First-principles data

Formula; Space group; Case; measured; Theory; Remark; Average volume per atom [A^3/atom]
TlTeO3F; P21/m; -; -; r2SCAN+D3(BJ); -; 17
rhombohedral intermetallic LaPt4Al3; R-3m; biaxial ε∥ = +0.75%, (11-20) plane; -; r²SCAN; -; 18
rhombohedral SrSb2HfO6; R3; -; -; HSE; -; 18
CaRu2GeAs; I4mm; -; -; r2SCAN+SOC; -; 18
tetragonal cadmium diarsenide (CdAs2); I4122; -; -; GGA-PBEsol; -; 25
monoclinic ordered AlP0.8Sb0.2; Cm; -; -; HSE; -; 22
monoclinic chlorine (Cl); P21/c; at a pressure of 1.5 GPa; Cl (Cmce) at ambient pressure: volume = 27.53 Å³/atom (22 K, diffraction); BEEF-vdW; doubtful: it relaxed to a cell whose proportions differ from the given one's by over 8%; 28
NbWSiC3; P3m1; -1.6% biaxial strain in the (10-10) plane; -; r2SCAN+SOC; -; 12
monoclinic Cu2Al2S3Te; C2; -; -; r²SCAN; -; 20
cubic hafnium disulfide (HfS2); Fd-3m; -; -; rVV10; -; 23
monoclinic Na2WO2F4; C2/m; -; Na2WO2F4 (Pbcn): volume = 13.99 Å³/atom (diffraction); HSE; -; 16
trigonal InGaPSb; P3m1; biaxial ε∥ = -2%, (0001) plane; -; PET-OMat-S (machine-learned potential); -; 28